DFT results

1. ordered ZnTe0.5S0.5 (space group Cm, monoclinic): hybrid DFT (HSE06) theoretical smallest direct gap 2.16 eV
2. InLuO3 (space group P63cm, hexagonal): hybrid DFT (HSE06) theoretical smallest direct gap 3.56 eV, theoretical E_gap with SO coupling 3.33 eV
3. SnSe2O6 (space group P21/c, monoclinic): hybrid DFT (HSE06) theoretical smallest direct gap 5.38 eV, theoretical E_gap with SO coupling 5.30 eV
4. AlGa2N3 (space group Imm2, orthorhombic): hybrid DFT (HSE06) theoretical smallest direct gap 3.77 eV, crystal density 5.23 g/cc, E_hull (compound itself excluded from the hull) 15 meV/atom; vs experimental value: AlGa2N3 (alloy, P63mc): band gap 4.09 eV (film, photoluminescence peak)
5. Zn2CaF6 (space group P-31m, trigonal): hybrid DFT (HSE06) theoretical smallest direct gap 7.59 eV
6. Cu3PSe3S (space group Cm, monoclinic): hybrid DFT (HSE06) theoretical smallest direct gap 1.26 eV
7. Cu2TeSe3 (space group Cc): hybrid DFT (HSE06) theoretical smallest direct gap 1.72 eV, crystal density 5.74 g/cc, E_hull (compound itself excluded from the hull) 7 meV/atom
8. alpha-V2O5 (space group Pmmn, orthorhombic): hybrid DFT (HSE06) theoretical smallest direct gap 3.62 eV; vs experimental value: smallest direct gap 2.3 eV (powder, diffuse reflectance)
9. dolomite-type SrSnB2O6 (space group R-3, rhombohedral): hybrid DFT (HSE06) theoretical smallest direct gap 6.29 eV, theoretical E_gap with SO coupling 5.77 eV
10. Gd3GaO6 (space group R-3): hybrid DFT (HSE06) theoretical smallest direct gap 5.76 eV, theoretical E_gap with SO coupling 5.47 eV
11. AlSiO3 (space group P-31m, trigonal): hybrid DFT (HSE06) theoretical smallest direct gap 7.20 eV
12. ordered GaSe0.75S0.25 (space group P21/m, monoclinic): hybrid DFT (HSE06) theoretical smallest direct gap 2.01 eV
13. LiVO3 (space group R-3): hybrid DFT (HSE06) theoretical smallest direct gap 4.10 eV; vs experimental value: LiVO3 (C2/c): band gap 3.1 eV (powder, 295 K, diffuse reflectance)
14. Fe3Al2Si3 (space group P-1): hybrid DFT (HSE06) theoretical smallest direct gap 1.16 eV; vs experimental value: band gap 0.18 eV (polycrystal, Arrhenius plot of resistivity)
15. In5AgSe8 (space group P-42m, tetragonal): hybrid DFT (HSE06) theoretical smallest direct gap 1.25 eV; vs experimental value: band gap 1.1 eV (polycrystal, UV-vis absorption edge)
16. ordered Sc2Se0.5S2.5 (space group C2/m, monoclinic): hybrid DFT (HSE06) theoretical smallest direct gap 0.91 eV
17. Cd4ZnO5 (space group Cmc21): hybrid DFT (HSE06) theoretical smallest direct gap 1.29 eV, crystal density 6.47 g/cc, E_hull (compound itself excluded from the hull) 18 meV/atom; vs experimental value: Cd0.8Zn0.2O (alloy, Fm-3m): optical gap 2.52 eV (film, Optical gap)
18. ordered Sc0.25Al0.75N (space group Amm2, orthorhombic): hybrid DFT (HSE06) theoretical smallest direct gap 4.38 eV, crystal density 3.32 g/cc, E_hull (compound itself excluded from the hull) 203 meV/atom
19. PrAsTe (space group Pnma): DFT (r2SCAN) (remark: 4f levels left out) theoretical smallest direct gap 0.27 eV
20. α-V2Mg2O7: hybrid DFT (HSE06) theoretical smallest direct gap 4.91 eV, crystal density 3.38 g/cc, E_hull (compound itself excluded from the hull) 11 meV/atom; vs experimental value: V2Mg2O7 (triclinic, P-1): density 3.26 g/cm³ (calculated from unit cell, X-ray)
21. NbGaO4 (space group C2/m, monoclinic): hybrid DFT (HSE06) theoretical smallest direct gap 5.41 eV, theoretical E_gap with SO coupling 5.12 eV
22. CdMg2O3 (space group P-3m1, trigonal): hybrid DFT (HSE06) theoretical smallest direct gap 3.85 eV
23. Y2MnFeO6 (space group P21/c): hybrid DFT (HSE06) theoretical smallest direct gap 2.23 eV
24. KSi3As3 (space group Pbam, orthorhombic): hybrid DFT (HSE06) theoretical smallest direct gap 2.07 eV